| Compound | Space group | Theory | Bulk modulus B [GPa] | expt. |
|---|---|---|---|---|
| RuO2 | Pbcn | r2SCAN | 251 | RuO2 (rutile, P42/mnm): bulk modulus 270 GPa (K' assumed 4) |
| rhombohedral AcThB4C2 | R-3m | r2SCAN | 153 | - |
| monoclinic cadmium tin fluoride CdSnF4 | C2/c | PBEsol | 45 | - |
| Ti6Ru7Be | R-3 | r2SCAN | 228 | - |
| orthorhombic germanium(IV) selenide (GeSe2) | I212121 | r2SCAN+rVV10 | 28 | - |
| Li3AlB6C6 | P-31m | r2SCAN+rVV10 | 176 | - |
| trigonal Hf3CoIrCuInSb2 | P3m1 | r2SCAN | 141 | - |
| orthorhombic Hf2BN | Cmcm | r2SCAN | 231 | - |
| orthorhombic scandium hafnium nitride Sc5Hf6N12 | Cmcm | r2SCAN | 231 | - |
| rhombohedral Ga3O(NO2)3(NO3)4 | R3 | r2SCAN | 11 | - |
| marcasite cobalt dinitride | - | r2SCAN | 274 | bulk modulus 216 GPa (in situ high-pressure X-ray diffraction) |
| zincblende aluminium antimonide | - | r2SCAN+rVV10 | 57 | bulk modulus 58 GPa (zincblende) |
| W2Ni3Si | P63/mmc | r2SCAN | 288 | - |
| hexagonal trisilicon tetranitride (Si3N4) | P6/m | r2SCAN | 160 | Si3N4 (β, P63/m): bulk modulus 234 GPa |
| ZrSb2O7 | C2/c | r2SCAN | 163 | - |
| monoclinic plumbic oxide (PbO2) | P2/m | r2SCAN | 56 | PbO2 (P42/mnm): bulk modulus 170 GPa |